[DFT-LDA] c-boron nitride: GH = 405.3 GPa, Young's modulus (Voigt–Reuss–Hill average) = 905.4 GPa, stiffness matrix element C11 = 820.6 GPa, stiffness matrix element C12 = 180.7 GPa, stiffness matrix element C44 = 474.8 GPa; vs experiment: shear modulus = 405 GPa (cubic (c-BN)), Young's modulus = 847 GPa (cubic), C11 = 820 GPa (cubic, 298 K), C12 = 190 GPa (cubic (c-BN)), C44 = 480 GPa
[DFT-LDA] GeSb2Se2Te2 (R-3m) (remark: doubtful): DOS within ~0.2 eV of EF = 0.104 states/eV per atom
[SevenNet-l3i5 (machine-learned potential)] H4MgMnO4, sheet (remark: not the ground state; doubtful: the cell and its end members may not have kept one structure): alloy formation energy referenced to the corresponding H2MgO2 and H2MnO2 sheets = 1.048 meV/atom
[DFT-LDA] SiGe (P-3m1), (11-20) surface, 9.9 Å film, hydrogen-capped: electron affinity χ = 3.7 eV
[rVV10] Ge4SeS3 (No. 160): average electron effective mass = 0.34 m0
[DFT (PBE)] beta-germanium(IV) nitride (No. 176), H_i^{0} defect, 28-atom cell (remark: doubtful): total magnetic moment per cell = 0.372 Bohr magnetons, largest local spin magnetic moment μ_spin = 0.010 Bohr magnetons
[DFT (PBE)] InGaSc2O6 (No. 8): average electron effective mass = 0.38 m0
[MACE-MPA-0 (machine-learned potential)] FeCo4 (No. 139) (remark: without LO-TO splitting): highest Γ-point phonon frequency = 222 cm⁻¹